Calculations on Cu2Ga4AsPSe4 (C222) with r²SCAN yield a density ρ of 5.273 g/cm^3, an average distance from each atom to its closest neighbor of 2.388 Å, a lattice parameter along the a axis of 5.558 Å, a cell length b of 16.87 Å, a c lattice constant of 5.560 Å and an average nearest-neighbor distance at the 4-coordinate Ga site of 2.426 Å.
Calculations on URuAl5 (P4/mmm) with PBEsol (remark: not the ground state) yield a density ρ of 6.358 g/cm^3, an average distance from each atom to its closest neighbor of 2.647 Å, a lattice parameter along the a axis of 4.258 Å, a c lattice constant of 6.829 Å and a mean distance between the Al site and its first-shell neighbors of 2.900 Å.
With r²SCAN, we obtain for the copper zinc aluminum selenide CuZnAlSe3 (Cm) a density ρ of 4.914 g/cm^3, an average distance from each atom to its closest neighbor of 2.376 Å, a lattice parameter along the a axis of 6.880 Å, a cell length b of 11.94 Å, a c lattice constant of 6.856 Å and a β (conventional cell) of 109.5 degrees.
With PBEsol, we obtain for Cd6SSe4Te (P3m1) a density ρ of 5.553 g/cm^3, an average distance from each atom to its closest neighbor of 2.627 Å, a lattice parameter along the a axis of 4.327 Å, a c lattice constant of 21.21 Å and an average nearest-neighbor distance at the 4-coordinate Cd site of 2.653 Å.
With rVV10, we obtain for C4Te6 (P21/c) a density ρ of 4.913 g/cm^3, an average distance from each atom to its closest neighbor of 1.936 Å, a lattice parameter along the a axis of 6.885 Å, a cell length b of 7.234 Å, a c lattice constant of 11.39 Å and a β (conventional cell) of 104.2 degrees.
With r²SCAN, we obtain for Y4In3GaO12 (P-1) a density ρ of 6.386 g/cm^3, an average distance from each atom to its closest neighbor of 2.113 Å, a lattice parameter along the a axis of 5.417 Å, a cell length b of 5.753 Å, a c lattice constant of 8.025 Å and an average nearest-neighbor distance at the 6-coordinate In site of 2.163 Å.
With r²SCAN, we obtain for TaHf2Cr4Mo intermetallic (Pmmm) a density ρ of 11.56 g/cm^3, an average distance from each atom to its closest neighbor of 2.625 Å, a lattice parameter along the a axis of 4.227 Å, a cell length b of 4.526 Å, a c lattice constant of 6.320 Å and an average nearest-neighbor distance at the 8-coordinate Hf site of 2.699 Å.
With rev-vdW-DF2, we obtain for Ga2Se2S (R3m) a density ρ of 4.895 g/cm^3, an average distance from each atom to its closest neighbor of 2.418 Å, a lattice parameter along the a axis of 3.745 Å, a c lattice constant of 27.59 Å and an average nearest-neighbor distance at the 6-coordinate Ga site of 2.716 Å.
Calculations on Y3Cu4As4 (Immm) with r²SCAN yield a density ρ of 6.745 g/cm^3, an average distance from each atom to its closest neighbor of 2.550 Å, a lattice parameter along the a axis of 3.908 Å, a cell length b of 4.016 Å, a c lattice constant of 25.75 Å and a mean distance between the Cu site and its first-shell neighbors of 2.406 Å.
With r2SCAN+D3(BJ), we obtain for the platinum palladium selenide Pt3PdSe8 (C2/m) a density ρ of 8.173 g/cm^3 and an average distance from each atom to its closest neighbor of 2.506 Å.
Calculations on CrCuNi2 intermetallic (F222) with PBEsol yield a density ρ of 8.710 g/cm^3, an average distance from each atom to its closest neighbor of 2.475 Å, a lattice parameter along the a axis of 4.949 Å, a cell length b of 4.954 Å, a c lattice constant of 7.244 Å and an average nearest-neighbor distance at the 12-coordinate Cu site of 2.505 Å.
With r²SCAN, we obtain for Pt2In intermetallic (P63/mmc) a density ρ of 16.53 g/cm^3, an average distance from each atom to its closest neighbor of 2.695 Å, a lattice parameter along the a axis of 4.547 Å, a c lattice constant of 5.667 Å and a mean distance between the Pt site and its first-shell neighbors of 2.916 Å.
With r²SCAN, we obtain for TiHfN2H2 (P4mm) a density ρ of 6.801 g/cm^3, an average distance from each atom to its closest neighbor of 2.112 Å, a lattice parameter along the a axis of 3.593 Å, a c lattice constant of 4.850 Å and an average nearest-neighbor distance at the 8-coordinate Hf site of 2.192 Å.
Calculations on Pb3SnS4 (C2/m) (C2/m order with 46% unlike pairs) with HSE06 yield a density ρ of 6.913 g/cm^3, an average distance from each atom to its closest neighbor of 2.940 Å, a lattice parameter along the a axis of 14.53 Å, a cell length b of 8.389 Å, a c lattice constant of 7.262 Å and a β (conventional cell) of 109.5 degrees.
With r²SCAN, we obtain for NiMo7 intermetallic (P4/mmm) a density ρ of 9.991 g/cm^3, an average distance from each atom to its closest neighbor of 2.699 Å, a lattice parameter along the a axis of 4.425 Å, a c lattice constant of 6.198 Å and an average nearest-neighbor distance at the 8-coordinate Ni site of 2.707 Å.
With r²SCAN, we obtain for the palladium silver antimonide Pd5Ag2Sb (I4/mmm) a density ρ of 11.18 g/cm^3, an average distance from each atom to its closest neighbor of 2.786 Å, a lattice parameter along the a axis of 4.123 Å, a c lattice constant of 15.19 Å and an average nearest-neighbor distance at the 12-coordinate Sb site of 2.821 Å.
With PBEsol, we obtain for NbCu3 intermetallic (Pm-3m) a density ρ of 8.760 g/cm^3, an average distance from each atom to its closest neighbor of 2.669 Å, a lattice parameter along the a axis of 3.774 Å and an average nearest-neighbor distance at the 12-coordinate Cu site of 2.669 Å.
Calculations on the indium gold antimonide InAu2Sb (P21/m) (P21/m configuration, 60% heteroatomic pairs) with r²SCAN yield a density ρ of 11.89 g/cm^3 and an average distance from each atom to its closest neighbor of 2.810 Å.
With r²SCAN, we obtain for Mo8Ni intermetallic (I4/mmm) a density ρ of 10.06 g/cm^3, an average distance from each atom to its closest neighbor of 2.677 Å, a lattice parameter along the a axis of 9.289 Å, a c lattice constant of 3.163 Å and a mean distance between the Mo site and its first-shell neighbors of 2.820 Å.
With r2SCAN+rVV10, we obtain for rock-salt SrO a density ρ of 5.032 g/cm^3, an average distance from each atom to its closest neighbor of 2.576 Å, a lattice parameter along the a axis of 5.152 Å and an average nearest-neighbor distance at the 3-coordinate Sr site of 2.576 Å. Measurements on it find a density of 5.1 g/cm³ (cubic, 298 K) and a = 5.15 Å (rock salt).
With PBEsol, we obtain for MnAlBSnO6 (R3) a density ρ of 4.951 g/cm^3, an average distance from each atom to its closest neighbor of 1.679 Å, a lattice parameter along the a axis of 4.926 Å, a c lattice constant of 14.72 Å and an average nearest-neighbor distance at the 6-coordinate Mn site of 2.167 Å.
Calculations on Pb2MgSn2S5 (R-3m) with HSE06 yield a density ρ of 5.789 g/cm^3, an average distance from each atom to its closest neighbor of 2.855 Å, a lattice parameter along the a axis of 4.067 Å, a c lattice constant of 50.25 Å and an average nearest-neighbor distance at the 6-coordinate Mg site of 2.717 Å.
With r2SCAN+rVV10, we obtain for Ta5Si2C7 (R3m) a density ρ of 10.35 g/cm^3, an average distance from each atom to its closest neighbor of 1.924 Å, a lattice parameter along the a axis of 2.827 Å, a c lattice constant of 72.72 Å and a mean distance between the Ta site and its first-shell neighbors of 2.730 Å.
With r²SCAN, we obtain for the cesium nickel bromide Cs2NiBr5 (P4/mmm) a density ρ of 4.024 g/cm^3, an average distance from each atom to its closest neighbor of 2.768 Å, a lattice parameter along the a axis of 7.476 Å, a c lattice constant of 5.346 Å and a mean distance between the Br site and its first-shell neighbors of 2.490 Å.
With r²SCAN, we obtain for InAl5Sb2As4 (P3m1) a density ρ of 4.236 g/cm^3, an average distance from each atom to its closest neighbor of 2.502 Å, a lattice parameter along the a axis of 4.184 Å, a c lattice constant of 20.51 Å and an average nearest-neighbor distance at the 4-coordinate Sb site of 2.643 Å.
With PBEsol, we obtain for ScCu2Al3 intermetallic (P6/mmm) a density ρ of 4.534 g/cm^3, an average distance from each atom to its closest neighbor of 2.573 Å, a lattice parameter along the a axis of 5.188 Å, a c lattice constant of 3.975 Å and an average nearest-neighbor distance at the 18-coordinate Sc site of 3.177 Å.
Calculations on GaTi4C2O (P-6m2) with r²SCAN yield a density ρ of 5.321 g/cm^3, an average distance from each atom to its closest neighbor of 2.203 Å, a lattice parameter along the a axis of 3.027 Å, a c lattice constant of 11.85 Å and an average nearest-neighbor distance at the 6-coordinate O site of 2.248 Å.
With r2SCAN+rVV10, we obtain for PtSe2O6F2 (P-3) a density ρ of 5.128 g/cm^3, an average distance from each atom to its closest neighbor of 1.750 Å, a lattice parameter along the a axis of 5.053 Å, a c lattice constant of 7.132 Å and an average nearest-neighbor distance at the 4-coordinate Se site of 1.727 Å.
With PBEsol, we obtain for tetragonal ErOCl a density ρ of 7.544 g/cm^3, an average distance from each atom to its closest neighbor of 2.483 Å, a lattice parameter along the a axis of 3.825 Å, a c lattice constant of 6.582 Å and an average nearest-neighbor distance at the 4-coordinate Er site of 2.222 Å. Measurements on it find a = 3.88, c = 6.579 Å (powder, Guinier XRD).
Calculations on MoRh4 intermetallic (I4/mmm) with r²SCAN yield a density ρ of 11.98 g/cm^3, an average distance from each atom to its closest neighbor of 2.681 Å, a lattice parameter along the a axis of 2.707 Å, a c lattice constant of 19.20 Å and an average nearest-neighbor distance at the 12-coordinate Rh site of 2.712 Å.
With r²SCAN, we obtain for CaZn5Se6 (C2/m) a density ρ of 5.680 g/cm^3, an average distance from each atom to its closest neighbor of 2.561 Å, a lattice parameter along the a axis of 6.681 Å, a cell length b of 11.60 Å, a c lattice constant of 6.685 Å and a β (conventional cell) of 108.4 degrees.
With r²SCAN, we obtain for the hafnium scandium nitride Hf2ScN (R3m) a density ρ of 9.808 g/cm^3, an average distance from each atom to its closest neighbor of 2.490 Å, a lattice parameter along the a axis of 3.226 Å, a c lattice constant of 23.44 Å and an average nearest-neighbor distance at the 12-coordinate Sc site of 3.233 Å.